revPBE gives K in Im$\bar{3}$m a volume of 79.1 Å³/atom. Measurements on it find a volume of 72.23 Å³/atom (78 K, diffraction). DFT (PBE) gives rock-salt CrN in Fm$\bar{3}$m (remark: not the ground state; doubtful) a volume of 8.9 Å³/atom. Experimentally, it has a volume of 8.92 Å³/atom (diffraction). PBE+U predicts that CsMnSb (cesium manganese antimonide) in P4/nmm has a largest spin moment on one atom of 4.515 μB. As measured, it has an ordered moment of 4.31 μB (powder, for Mn, 10 K, neutron diffraction). r2SCAN+D3(BJ) gives TiRu$_3$O$_8$ (titanium ruthenium oxide) in P2/m (-1% biaxial strain in the (001) plane) a density of states within about 0.4 eV of the Fermi level of 0.549 states/eV per atom. DFT (PBE) gives SnRuSr2O6 in #87 (remark: not the ground state) a volume of 13.2 Å³/atom. GW (G0W0@PBE) predicts that CdI2-type MgBr$_2$ in P$\bar{3}$m1 (-0.5% biaxial strain in the (0001) plane) has a calculated band gap of 6.51 eV. In experiments on unstrained MgBr2 (P-3m1), the band gap is 8.2 eV. SCAN predicts that Ga3AlO6 in Cm (at 8 GPa) has a calculated smallest direct gap of 3.565 eV. Experiment gives Al0.5Ga1.5O3 (alloy, monoclinic beta, C2/m) a band gap of 5.15 eV (film, XPS energy loss onset). PET-OMat-S (machine-learned potential) gives Ru7Co in Amm2 an energy of formation of 0.05 eV/atom.